Crystal; Space group; System; Method; Remark; Result; lab value
BaSrRhNiO6; F-43m; -; DFT-PBEsol; -; E_form -1.63 eV/atom; -
YTeH; P-6m2; ε = -3.6% along [0001], all other strain components zero; DFT-HSE06; -; computed direct gap E_g,dir 2.116 eV; -
L12 ZrAl3; Pm-3m; -; DFT-HSE06; without LO-TO splitting; highest Γ-point phonon frequency 330 cm-1; -
ScO2; C2/m; +1.5% uniaxial strain along [100]; DFT-PBEsol; -; volume 10.4 Å3/atom; -
Ni5SiAs; P4/mmm; -; DFT-HSE06; -; computed band gap E_g 0.00 eV; -
CdRhF6; R-3; lattice fixed to that of HgRhF6; DFT-PBEsol; -; lowest optical-branch frequency at the BZ center (negative for an imaginary mode) 103.8 cm-1; -
MgBi2ZrO6; R-3; -; DFT-PBEsol; -; "Voigt–Reuss–Hill shear modulus 55.47 GPa; Young's modulus (Voigt–Reuss–Hill average) 139.2 GPa; c11 187.1 GPa; c12 82.70 GPa; c13 44.63 GPa"; -
Mg2ZrO4; Imma; -; AM05; -; "⟨ε_∞⟩ 3.656; directionally averaged long-wavelength refractive index 1.912"; -
NbMoN; P4/nmm; +1% equibiaxial strain in (001); DFT-PBEsol; -; volume 12.3 Å3/atom; -
MgAl2Se3S; Cm; -; DFT-r2SCAN; -; "average nearest-neighbor distance around Se (CN = 3) 2.459 Å; average nearest-neighbor distance around S (CN = 3) 2.341 Å"; -
TlGaCl2F4; C2/m; -; PET-MAD-S 1.6 (machine-learned potential); -; volume 16.2 Å3/atom; -
SrGaB2S2O4; P-1; -; SevenNet-0 (machine-learned potential); doubtful: it relaxed to a cell whose proportions differ from the given one's by over 8%; volume 14.5 Å3/atom; -
Li2BeSnTe4; I-4; -; MACE-MPA-0 (machine-learned potential); -; volume 29.8 Å3/atom; -
Ti4W3Al; Pmmm; -; r²SCAN+SOC; -; volume 16.0 Å3/atom; -
ZnSe; -; uniaxial [001] strain of +3%; SOGGA; without LO-TO splitting; highest Γ-point phonon frequency 212 cm-1; unstrained ZnSe (zinc blende, F-43m): highest zone-centre phonon 205 cm⁻¹ (powder, 300 K, Raman scattering)
MgZn4S2Se3; R3m; -; DFT-PBEsol; without LO-TO splitting; highest Γ-point phonon frequency 351 cm-1; -
ordered Ba0.75Sr0.25; Cmmm; -; DFT-HSE06; -; DOS within ~0.2 eV of E_F 1.040 states/eV per atom; -
Rb2AgAsF6; Fm-3m; -; DFT (LDA); -; computed band gap E_g 2.06 eV; -
HfAuAg; I4mm; -; vdW-DF-C09; -; E_form -0.33 eV/atom; -
Ga5Al2As4Sb3; R3m; -; r²SCAN+D4+SOC; -; E_form -0.33 eV/atom; -
SrMg2Ti2O7; Imm2; uniaxial [100] strain of -3%; DFT-r2SCAN; -; "lowest optical-branch frequency at the BZ center (negative for an imaginary mode) 113.1 cm-1; ⟨ε_∞⟩ 4.504; directionally averaged long-wavelength refractive index 2.122"; -
monoclinic Ba2BiTaO6; -; uniaxial [001] strain of +1%; DFT-r2SCAN; -; "strain-induced change in total energy 0.829 meV/atom; tension-positive uniaxial stress 1.690 GPa"; -
Sc2Ni2Si; Immm; -; DFT-HSE06; -; lowest optical-branch frequency at the BZ center (negative for an imaginary mode) 163.0 cm-1; -
GeSiN2O; Cc; -; PET-OMAD-S (machine-learned potential); -; bulk modulus K 122 GPa; -
CdTe; -; +1% equibiaxial strain in (110); DFT-PBEsol; -; "lowest optical-branch frequency at the BZ center (negative for an imaginary mode) 137.4 cm-1; lattice thermal conductivity (κ_xx + κ_yy + κ_zz)/3 at room temperature 6.471 W m⁻¹ K⁻¹; direction-averaged lattice contribution to the thermal conductivity at room temperature with every element isotopically pure 6.609 W m⁻¹ K⁻¹"; unstrained CdTe (F-43m): thermal conductivity 6.3 W/(m K)
NaAg4Br5; I4/mmm; -; MGGAC; -; computed direct gap E_g,dir 3.166 eV; -
HfV2SiC4; P3m1; -; DFT-r2SCAN; -; "ρ 6.073 g cm⁻³; ⟨d_NN⟩ 1.943 Å; unit-cell parameter a 3.252 Å; c-axis lattice parameter 10.64 Å; average nearest-neighbor distance at the 4-coordinate V site 1.955 Å"; -
Bi2S2BrI; Pmm2; -; MACE-MPA-0+D3(BJ) (machine-learned potential); doubtful: it relaxed to a cell whose proportions differ from the given one's by over 8%; lowest optical-branch frequency at the BZ center (negative for an imaginary mode) 14.86 cm-1; -
TiNbN2; Pmma; -; DFT-HSE06; -; lowest optical-branch frequency at the BZ center (negative for an imaginary mode) 190.5 cm-1; -
WO3; P21/c; -; PET-OMat-S (machine-learned potential); doubtful; lowest optical-branch frequency at the BZ center (negative for an imaginary mode) -143.2 cm-1; -
Sc2GeS4; R-3m; -; SCAN; doubtful: it includes the strain energy of another functional's geometry; E_form -0.89 eV/atom; -
CaMoN2; P63/mmc; -; DFT-HSE06; -; E_form -0.90 eV/atom; -